{"formula": "C14 ScFe2", "sg": "P63/mmc", "case": "+2% biaxial strain in the (0001) plane", "observed": "unstrained ScFe2 (Fd-3m): volume 14.53 Å³/atom (diffraction)", "xc": "PBEsol", "cell volume per atom [Å^3/atom]": 13.8}
{"formula": "Ag", "sg": "R-3m", "case": "at 4 GPa", "observed": "Ag (Fm-3m) at ambient pressure: volume 17.06 Å³/atom (diffraction)", "xc": "SCC-DFTB (tight binding)", "cell volume per atom [Å^3/atom]": 18.6}
{"formula": "AlAsO4", "sg": "P3221", "observed": "volume 13.68 Å³/atom (diffraction)", "xc": "PBEsol", "cell volume per atom [Å^3/atom]": 13.9}
{"formula": "CaCr2O4", "sg": "Fd-3m", "case": "spins ferromagnetic", "observed": "CaCr2O4 (Pmmn): volume 11.79 Å³/atom (diffraction)", "xc": "PBEsol", "cell volume per atom [Å^3/atom]": 11.5}
{"formula": "NbRe3S4Se4", "sg": "Pm", "xc": "LDA", "cell volume per atom [Å^3/atom]": 18.5}
{"formula": "titanium bismuth iron oxide (TiBiFe2O6)", "sg": "R3", "xc": "PBEsol", "cell volume per atom [Å^3/atom]": 11.3}
{"formula": "simple cubic Sb", "case": "at 0.5 GPa", "observed": "Sb (Pm-3m) at ambient pressure: volume 31.55 Å³/atom (diffraction)", "xc": "AM05", "cell volume per atom [Å^3/atom]": 28.7}
{"formula": "barium zirconium tin oxide (Ba2ZrSnO6)", "sg": "Fm-3m", "xc": "rSCAN", "cell volume per atom [Å^3/atom]": 14.4}